Calculated properties

Task: estimate the hybrid DFT (HSE06) result for Lu at the Nb position (Lu_Nb) in Ba₃SrNb₂O₉ (space group P3̄m1, No. 164) (1 in 4).
Answer: computed widest gap near the Fermi level 2.030 eV, computed gap between filled and empty levels 1.567 eV, net spin moment of the cell 2 μB and largest spin moment on one atom 0.654 μB

Q: What does hybrid DFT (HSE06) give for La at the Ca position (La_Ca) (site 1 of 3) in Ca₅P₈ (space group C2/m, No. 12) (1 in 10)?
A: The computed widest gap near the Fermi level is 1.649 eV and the computed gap between filled and empty levels is 0.000 eV.

Q: What does hybrid DFT (HSE06) give for B substituting for Si in SnHfSi2O7 (space group C2) (25% B)?
A: The computed widest gap near the Fermi level is 2.737 eV and the computed gap between filled and empty levels is 0.000 eV.

Task: estimate the DD-PBE0 result for cubic perovskite BaZrO₃.
Answer: computed widest gap near the Fermi level 5.190 eV and computed gap between filled and empty levels 5.190 eV
In the lab, it shows a band gap of 5.3 eV (cubic perovskite).

Task: estimate the hybrid DFT (HSE06) result for Ga6AlSb7 (space group Imm2).
Answer: computed widest gap near the Fermi level 0.918 eV and computed gap between filled and empty levels 0.918 eV

Task: estimate the r²SCANh result for alpha-Zn3P2 (space group P42/nmc).
Answer: computed widest gap near the Fermi level 1.199 eV and computed gap between filled and empty levels 1.199 eV
Experiment gives it a band gap of 1.5 eV (tetragonal, direct).

Q: What does r²SCAN+D3(BJ) give for Al5P2AsSb2 (space group Cm)?
A: The computed widest gap near the Fermi level is 0.639 eV and the computed gap between filled and empty levels is 0.639 eV.

Q: What does LAK give for Mg₂V₂O₇ (space group P1̄, No. 2)?
A: The computed widest gap near the Fermi level is 3.137 eV and the computed gap between filled and empty levels is 3.137 eV.

Task: estimate the r²SCAN+D3(BJ) result for As at the Bi position (As_Bi) in RbNa₂Bi (space group Pmmn, No. 59) (25% As) (remark: doubtful: it relaxed to a cell whose proportions differ from the given one's by over 8%).
Answer: computed widest gap near the Fermi level 0.382 eV and computed gap between filled and empty levels 0.382 eV

Q: What does LAK give for kyanite (Al₂SiO₅)?
A: The computed widest gap near the Fermi level is 6.966 eV and the computed gap between filled and empty levels is 6.966 eV.
Measurements on it find a band gap of 9.4 eV (kyanite, 300 K, normal-incidence specular reflectance).

Q: What does hybrid DFT (HSE06) give for KSO4 (space group P-1)?
A: The computed widest gap near the Fermi level is 6.303 eV and the computed gap between filled and empty levels is 6.303 eV.

Task: estimate the hybrid DFT (HSE06) result for Ir substituting for Co in Mg2CoH5 (space group P4/nmm) (1 in 8).
Answer: computed widest gap near the Fermi level 1.297 eV and computed gap between filled and empty levels 1.297 eV
As measured, undoped Mg2CoH5 (P4/nmm) has a band gap of 2.0 eV (empty Mg p-states to valence band edge, X-ray absorption and emission).

Q: What does hybrid DFT (HSE06) give for Nb at the Pb position (Nb_Pb) in α-PbO₂ (25% Nb)?
A: The computed widest gap near the Fermi level is 1.126 eV and the computed gap between filled and empty levels is 0.000 eV.
In the lab, undoped PbO2 (β, P42/mnm) shows an optical gap of 1.7 eV.

Task: estimate the HSE06+D3(BJ) result for Se at the Ti position (Se_Ti) in 1T-TiS₂ (1 in 9).
Answer: computed widest gap near the Fermi level 1.015 eV and computed gap between filled and empty levels 1.015 eV
Experimentally, undoped TiS2 (C6 (CdI2 type), P-3m1) has an optical gap of 0.7 eV (298 K, near-stoichiometric, slightly Ti-rich).

Q: What does hybrid DFT (HSE06) give for MgY2O4 (space group Imma)?
A: The computed widest gap near the Fermi level is 5.212 eV and the computed gap between filled and empty levels is 5.212 eV.

Task: estimate the GW (G₀W₀@HSE06) result for P at the N position (P_N) (next to 2 Ge and 2 Si) in SnGe₂Si₃N₈ (space group Imm2, No. 44) (1 in 16).
Answer: computed widest gap near the Fermi level 2.053 eV and computed gap between filled and empty levels 2.053 eV

Q: What does hybrid DFT (HSE06) give for B at the C position (B_C) in Sc₂C₃N₆ (space group R3̄c, No. 167) (1 in 12)?
A: The computed widest gap near the Fermi level is 3.292 eV, the computed gap between filled and empty levels is 1.299 eV, the net spin moment of the cell is 1 μB and the largest spin moment on one atom is 0.256 μB.

Task: estimate the hybrid DFT (HSE06) result for Ni at the Zn position (Ni_Zn) in stannite Cu₂ZnSiTe₄ (1 in 4) (remark: doubtful: the moment doesn't fit the electron count, so bands are partly filled on this k-mesh).
Answer: computed widest gap near the Fermi level 0.654 eV, computed gap between filled and empty levels 0.000 eV, net spin moment of the cell 1.5 μB and largest spin moment on one atom 1.012 μB
In the lab, undoped Cu2ZnSiTe4 (stannite, I-42m) shows a band gap of 1.47 eV (300 K, direct).

Task: estimate the DFT (r2SCAN) result for a neutral vacant Bi site (Va_Bi) in NaLi₂LaBi₂ (space group C2/m, No. 12) (24-atom cell).
Answer: computed widest gap near the Fermi level 0.307 eV and computed gap between filled and empty levels 0.000 eV

Task: estimate the hybrid DFT (HSE06) result for Y substituting for Sc in ScInGaN3 (space group Cc) (1 in 6).
Answer: computed widest gap near the Fermi level 3.152 eV and computed gap between filled and empty levels 3.152 eV

Task: estimate the vdW-DF-cx result for BiTaO₄ (space group P1̄, No. 2).
Answer: computed widest gap near the Fermi level 2.948 eV and computed gap between filled and empty levels 2.948 eV
As measured, BiTaO4 (P-1) has a band gap of 3.06 eV (powder, UV-vis diffuse reflectance).

Task: estimate the DFT (LDA) result for Ba4As2ClI (space group P2/m).
Answer: computed widest gap near the Fermi level 1.004 eV and computed gap between filled and empty levels 1.004 eV

Q: What does hybrid DFT (HSE06) give for a neutral Hg-on-Ba antisite (7-fold site) in Ba2HgSb2 (space group Cmc21) (30-atom cell)?
A: The computed widest gap near the Fermi level is 0.513 eV and the computed gap between filled and empty levels is 0.513 eV.

Task: estimate the hybrid DFT (HSE06) result for Sb at the Zn position (Sb_Zn) in CdZnSeTe (space group I2₁2₁2₁, No. 24) (1 in 8).
Answer: computed widest gap near the Fermi level 1.223 eV and computed gap between filled and empty levels 0.000 eV